GGA-PBEsol run on AlGaInSb3 (Cm, no. 8), initial space group Cm, form 1 (remark: doubtful: the gap is so narrow that the bands may be crossed or inverted) finished: calculated energy band gap = 0.11 eV
GGA-PBEsol run on NbO8TiW2 (P2/m, no. 10), (010)-plane biaxial strain: +2% finished: calculated energy band gap = 0.00 eV
GGA-PBEsol run on AgAl (Cmmm, no. 65), P = 10 GPa finished: calculated energy band gap = 0.00 eV
GGA-PBEsol run on In5Sc3N8 (Cmm2), +0.75% biaxial strain in the (010) plane finished: calculated energy band gap = 0.85 eV
PBE0@PBE run on La5YO9 (P3m1), +1.5% biaxial strain in the (11-20) plane (remark: doubtful) finished: calculated energy band gap = 6.51 eV
GW (G0W0@PBE) run on Al4AsP3 (Amm2, no. 38) finished: calculated energy band gap = 2.04 eV
HSE run on HLaO (Fddd, no. 70), P = 9 GPa finished: calculated energy band gap = 3.08 eV
optB88-vdW run on AgBr5Li4 (I4/mmm, no. 139), P = 1 GPa finished: calculated energy band gap = 1.85 eV
DFT-LDA run on LaYLu2O6 (P-3m1) finished: calculated energy band gap = 3.15 eV
PW91 run on GeSc2Se2Te2 (Imm2, no. 44), P = 1 GPa finished: calculated energy band gap = 0.15 eV
GW (G0W0@PBE) run on BiSbSe2Te (R3m, no. 160), (0001)-plane biaxial strain: +1.5% finished: calculated energy band gap = 0.53 eV; vs measured: unstrained BiSbSe2Te (alloy, R-3m): band gap 0.16 eV (300 K, onset of infrared transmittance)
GGA-PBEsol run on beta-molybdenum digermanide (I4/mmm, no. 139), (001)-plane biaxial strain: +1% finished: calculated energy band gap = 0.00 eV; vs measured: unstrained MoGe2 (phase not stated): band gap 0 eV (metallic, no gap)
GGA-PBEsol run on AsCCsLuSc (Pmm2, no. 25) finished: calculated energy band gap = 0.46 eV
GGA-PBEsol run on GeO8Si3 (C2, no. 5) finished: calculated energy band gap = 4.77 eV
PBE+D3(BJ) run on Ge2N4Si (Pm, no. 6), +1% uniaxial strain parallel to [010] finished: calculated energy band gap = 3.08 eV
r²SCAN run on Li2Pd3SC8 (R-3m), on the lattice of Li2Pd3SO8 finished: calculated energy band gap = 0.00 eV